First-principles data

cubic perovskite LaAlO3 by r²SCAN, of the electrons alone, at long wavelengths → birefringence 0.000, refractive index 2.110 [experiment: LaAlO3 (R-3c): refractive index 2 (at 1240 nm, spectroscopic ellipsometry)]
Ba8Mn8O21 (Pm, no. 6) by HSE06, on the structure from r²SCAN+U, of the electrons alone, at long wavelengths → birefringence 0.151, refractive index 2.191
K3GaS3 (P21/c, no. 14) by r²SCAN, of the electrons alone, at long wavelengths → birefringence 0.039, refractive index 1.814
BaTe2O6 (Cmcm, no. 63) by r²SCANh, of the electrons alone, at long wavelengths → birefringence 0.244, refractive index 1.986
Ti3Sn7O20 (Cmmm) by r²SCANh, of the electrons alone, at long wavelengths → birefringence 0.137, refractive index 2.116
alpha-B2O3 by r²SCAN, of the electrons alone, at long wavelengths → birefringence 0.018, refractive index 1.640 [experiment: size of the birefringence 0.033 (hexagonal), refractive index 1.648 (hexagonal, at 589 nm, only one index listed)]
Rb2Cd(CO3)2 (R-3m, no. 166) by r²SCAN, of the electrons alone, at long wavelengths → birefringence 0.183, refractive index 1.645
Sr2SiS4 (P21, no. 4) by r²SCANh, of the electrons alone, at long wavelengths → birefringence 0.008, refractive index 2.052
B-Nb2O5 (C2/c, no. 15) by HSE06, of the electrons alone, at long wavelengths → birefringence 0.245, refractive index 2.254 [experiment: refractive index 2.64 (B, at 632.8 nm)]
BiRuTe (P21/c, no. 14) by r²SCAN, of the electrons alone, at long wavelengths → birefringence 0.421, refractive index 4.997
polar orthorhombic ZrO2 by r²SCAN, of the electrons alone, at long wavelengths → birefringence 0.068, refractive index 2.245 [experiment: ZrO2 (phase not stated): size of the birefringence 0.07, refractive index 2.2 (mean index)]
RbCrSnS4 (Pm) by PBEsol+U, on the structure from r²SCAN+rVV10, of the electrons alone, at long wavelengths → birefringence 0.791, refractive index 2.464
Y2ScN3 (P-3m1, no. 164) by B3LYP, of the electrons alone, at long wavelengths → birefringence 0.007, refractive index 2.826
Sn3WO6 (R-3) by r²SCAN, of the electrons alone, at long wavelengths → birefringence 0.239, refractive index 3.102
CaGa2O4 (P21, no. 4) by r²SCAN, of the electrons alone, at long wavelengths → birefringence 0.041, refractive index 1.809 [experiment: CaGa2O4 (phase not stated): refractive index 1.751 (at 589 nm, least principal value)]
BaMo3O10 (P21/c, no. 14) by r²SCANh, of the electrons alone, at long wavelengths → birefringence 0.234, refractive index 2.039
Pb3Dy14S24 (C2, no. 5) by HSE06, of the electrons alone, at long wavelengths → birefringence 0.030, refractive index 2.758
ordered In0.75Ga0.25Sb (P-43m, no. 215) by HSEsol, of the electrons alone, at long wavelengths → birefringence 0.000, refractive index 3.764
ordered CuGaSe1.5S0.5 (C2, no. 5) by r²SCAN, of the electrons alone, at long wavelengths → birefringence 0.034, refractive index 2.985
InAlTe3 (Cc, no. 9) by r²SCAN, of the electrons alone, at long wavelengths → birefringence 0.139, refractive index 2.825
InSbTe3 (R3m, no. 160) by r²SCAN, of the electrons alone, at long wavelengths → birefringence 0.686, refractive index 4.884
Ca4Ta2O9 (P-3c1, no. 165) by r²SCAN, of the electrons alone, at long wavelengths → birefringence 0.031, refractive index 1.907
Ca2AlF7 (Pnma) by r²SCAN, of the electrons alone, at long wavelengths → birefringence 0.019, refractive index 1.439
Li4NiFe3(PO4)4 (Pm) by HSE06, on the structure from r²SCAN+U, of the electrons alone, at long wavelengths → birefringence 0.009, refractive index 1.713
Na2HgSiSe4 (I-4, no. 82) by r²SCANh, of the electrons alone, at long wavelengths → birefringence 0.054, refractive index 2.227
ilmenite-type MgTiO3 by HSE06, of the electrons alone, at long wavelengths → birefringence 0.233, refractive index 2.025 [experiment: refractive index 2.19 (geikielite (hexagonal), mean index)]
Ba(O2)2 (P-1, no. 2) by PBE0, of the electrons alone, at long wavelengths → birefringence 0.098, refractive index 1.579
double perovskite Sr2MgWO6 (I4/m, no. 87) by HSE06, of the electrons alone, at long wavelengths → birefringence 0.009, refractive index 1.962
ZnAlSbTe (Pmn21, no. 31) by r²SCANh, of the electrons alone, at long wavelengths → birefringence 0.014, refractive index 2.924
Ba2PrSbO6 (R-3, no. 148) by r²SCANh, of the electrons alone, at long wavelengths → birefringence 0.018, refractive index 1.965
CaMgO2 (R-3m) by r²SCAN, of the electrons alone, at long wavelengths → birefringence 0.002, refractive index 1.839
CsErHgSe3 (Cmcm, no. 63) by HSEsol, of the electrons alone, at long wavelengths → birefringence 0.408, refractive index 2.345